Crystal; Space group; Case; Method; Remark; Result; expt.
SrO2; I4/mmm; -; r²SCAN; -; magnetic moment 0.00 μ_B/atom; -
B1 MnO; -; -; r²SCAN+rVV10; -; atomic volume 10.6 Å^3/atom; volume = 10.98 Å³/atom (diffraction)
H6RuSr2; Fm-3m; -; r²SCAN; -; magnetic moment 0.00 μ_B/atom; -
V5Ni2Ru; P4/mmm; -; r²SCAN; -; "crystallographic density Dx 7.70 g/cm³; decomposition energy ΔEd (compound minus competing phases) 98 meV per atom; energy of cohesion 5.04 eV/atom; Fermi-level density of states 0.83 per eV per atom"; -
Al4V2O9; P-3c1; -; r²SCAN+U (on a learned potential's structures, which DFT didn't relax again where its forces were small, with any size correction from that potential's own relaxations); -; diffusion barrier of interstitial hydrogen along the most favourable path 0.79 eV; -
N2ScZr; P4/nmm; -; r²SCAN; -; "crystallographic density Dx 5.82 g/cm³; decomposition energy ΔEd (compound minus competing phases) 13 meV per atom; energy of cohesion 6.92 eV/atom; Fermi-level density of states 0.22 per eV per atom"; -
B2Ba2CaO6; C2/m; -; r²SCAN; -; atomic volume 13.9 Å^3/atom; volume = 13.76 Å³/atom (diffraction)
Er2OsPd; Fm-3m; neutral vacancy on the Os sublattice; r²SCAN with the RPA's correction; -; formation energy of a neutral Os vacancy including the random phase approximation correction 0.60 eV; -
Na2O8Sr7; P-3m1; -; HSE; -; theoretical minimum direct band gap 4.87 eV; -
Li9MgIrPd7In6; P2; (101) surface; r²SCAN+rVV10; -; surface energy γ 1.16 J/m^2; -
Ag14Ge16Ni45(0001) slab; P-3; slab: large; r²SCAN; -; "C adsorption energy (r2SCAN) 4.84 eV; E_ads of CH3 (r2SCAN) 1.04 eV; atomic carbon adsorption energy minus CH3 adsorption energy from the r²SCAN meta-GGA 3.80 eV"; -
CsNb4S4Ta14W16; P4/mmm; -; r²SCAN; -; atomic volume 18.0 Å^3/atom; -
KNiO2; I-42d; -; r²SCAN+U; -; B0 65 GPa; -
CaO4U; Fd-3m; -; r²SCAN; -; atomic volume 12.7 Å^3/atom; -
Mo2O8Th(103) slab; I4/m; -; r²SCAN; -; VBM depth below vacuum 8.87 eV; -
Al2CsSbTe2(001) slab; P-4m2; -; r²SCAN+rVV10; may be polar; surface energy γ 0.73 J/m^2; -